Fe3SnTe2 (space group P63/mmc) was studied in r2SCAN+rVV10, where its volume equals 21.3 Å³/atom.
hcp magnesium (space group P63/mmc) (biaxially strained by +3% in the (0001) plane) was studied in DFT-PBEsol (remark: doubtful: the k-mesh, or the interpolation on it, may be too coarse), where its volume equals 23.4 Å³/atom. Experimentally, unstrained Mg (P63/mmc) has a volume of 23.79 Å³/atom (diffraction).
ScCoBC (space group Pm) (Pm configuration, 33% heteroatomic pairs) was studied in MACE-MPA-0 (machine-learned potential), where its volume equals 11.0 Å³/atom.
Ca4TiN4 (space group P-1) (-3% uniaxial deformation along [001]) was studied in DFT-r2SCAN, where its volume equals 15.6 Å³/atom. As measured, unstrained Ca4TiN4 (P-1) has a volume of 15.77 Å³/atom (diffraction).
Within DFT-PBEsol, PdCo2Ge2 (space group P4/mbm) is found to have a volume of 12.6 Å³/atom.
NbWCN (space group Pm) (biaxially strained by -1.5% in the (001) plane) was studied in PET-MAD-S 1.6 (machine-learned potential), where its volume equals 12.7 Å³/atom.
Within DFT-PBEsol, cubic perovskite lanthanum aluminate is found to have a volume of 10.7 Å³/atom. As measured, it has a volume of 11.11 Å³/atom (diffraction).
Within r2SCAN+D3(BJ), TaW3S7Te (space group P3m1) is found to have a volume of 19.1 Å³/atom.
Au3Ag4 (space group I4/mmm) was studied in DFT-r2SCAN, where its volume equals 17.6 Å³/atom.
Within PET-OMAD-S (machine-learned potential), MgPbSn2Te4 (space group Imma) (Imma configuration, 62% heteroatomic pairs) is found to have a volume of 30.5 Å³/atom.
Ti6CoAu (space group I4/mmm) was studied in DFT-PBEsol, where its volume equals 15.5 Å³/atom.
Within DFT-HSE06, HfTi5C4 (space group P3m1) (at p = 16 GPa) is found to have a volume of 11.6 Å³/atom.
Within r2SCAN+D3(BJ), magnesium metagermanate (MgGeO3) (space group P21/m) (at p = 1 GPa) is found to have a volume of 11.7 Å³/atom. Measurements on MgGeO3 (C2/c) at ambient pressure find a volume of 10.88 Å³/atom (293 K, diffraction).
Within DFT (LDA), SnZnO2 (space group P4mm) is found to have a volume of 15.9 Å³/atom.
Within DFT-HSE06, face-centered cubic lithium is found to have a volume of 20.5 Å³/atom. Experiment gives it a volume of 21.35 Å³/atom (diffraction).
Li2CdSiS4 (space group I-42m) was studied in DFT-PBEsol, where its volume equals 20.1 Å³/atom.
GaAl3As4 (space group R3m) (biaxially strained by -1% in the (0001) plane) was studied in GFN1-xTB (tight binding), where its volume equals 22.0 Å³/atom.
Within DFT-PBEsol, Sc2ZrTaN4 (space group P2/m) (+1.5% uniaxial deformation along [001]) is found to have a volume of 11.1 Å³/atom.
Ca3Y2MoO9 (space group P-3m1) was studied in PET-OMat-S (machine-learned potential), where its volume equals 14.9 Å³/atom.
Na2SrMnP2O8 (space group P-3m1) was studied in SevenNet-l3i5 (machine-learned potential), where its volume equals 12.7 Å³/atom.
Within DFT-PBEsol, Ga3AlN2P2 (space group Pm) is found to have a volume of 15.2 Å³/atom.
9R-barium metasilicate was studied in BLYP, where its volume equals 12.7 Å³/atom.
Within DFT-PBEsol, Fe3Rh2 (space group P4/mmm) is found to have a volume of 12.7 Å³/atom.
MgLa3Ru (space group Pm-3m) (biaxially strained by +1% in the (001) plane) was studied in DFT-r2SCAN, where its volume equals 34.3 Å³/atom.